DFT results

C7H9NO6S in P-1; r²SCAN+D3(BJ) (remark: without LO-TO splitting); highest Γ-point phonon frequency: 3233 1/cm
Xe in P6_3/mmc; DFT-LDA (remark: without LO-TO splitting); highest Γ-point phonon frequency: 52 1/cm
Cu2Ga2Sn in P-3m1; HSE12 (remark: without LO-TO splitting); highest Γ-point phonon frequency: 165 1/cm
Mg2Si in Fm-3m, +1.6% uniaxial strain along [111]; r²SCAN (remark: without LO-TO splitting); highest Γ-point phonon frequency: 287 1/cm; vs expt.: unstrained Mg2Si (Fm-3m): highest zone-centre phonon 267 cm⁻¹ (at 300 K)
W5Rh in P4/mmm; HSEsol (remark: without LO-TO splitting); highest Γ-point phonon frequency: 220 1/cm
ZnBi2O6 in C2; PET-MAD-S 1.6 (machine-learned potential) (remark: without LO-TO splitting); highest Γ-point phonon frequency: 658 1/cm
Ba2Au4CuGe3 in P-4m2; PET-MAD-S 1.6 (machine-learned potential) (remark: without LO-TO splitting); highest Γ-point phonon frequency: 172 1/cm
CdRhCo2C in P4/mmm; SevenNet-0 (machine-learned potential) (remark: without LO-TO splitting); highest Γ-point phonon frequency: 497 1/cm
MnIr2Ga4 in R-3m; MACE-MPA-0 (machine-learned potential) (remark: without LO-TO splitting); highest Γ-point phonon frequency: 228 1/cm
ordered Rb0.4Na0.6Br in C2/m; PET-OMat-S+D3(BJ) (machine-learned potential) (remark: without LO-TO splitting); highest Γ-point phonon frequency: 195 1/cm
ordered RaSrSi0.5Ge0.5 in P-4m2; PET-MAD-S 1.6 (machine-learned potential) (remark: without LO-TO splitting); highest Γ-point phonon frequency: 198 1/cm
UCd2O5 in C2/c, +3% biaxial strain in the (001) plane; GGA-PBEsol (remark: without LO-TO splitting); highest Γ-point phonon frequency: 693 1/cm
HfTiFe3Sb2 in R3m; MACE-MPA-0 (machine-learned potential) (remark: without LO-TO splitting); highest Γ-point phonon frequency: 253 1/cm
In4Ga2Sb3As3 in P-4m2; SG4 (remark: without LO-TO splitting); highest Γ-point phonon frequency: 232 1/cm
TlMgBiI6 in P312; optB88-vdW (remark: without LO-TO splitting); highest Γ-point phonon frequency: 217 1/cm
FeCoPdNi in P2/m; EAM (force field) (remark: without LO-TO splitting); highest Γ-point phonon frequency: 286 1/cm